{"formula": "NiLaBN", "sg": "P4/nmm", "xc": "DFT (r2SCAN)", "volume [Å³/atom]": 13, "experimental value": "volume 13.29 Å³/atom (diffraction)"}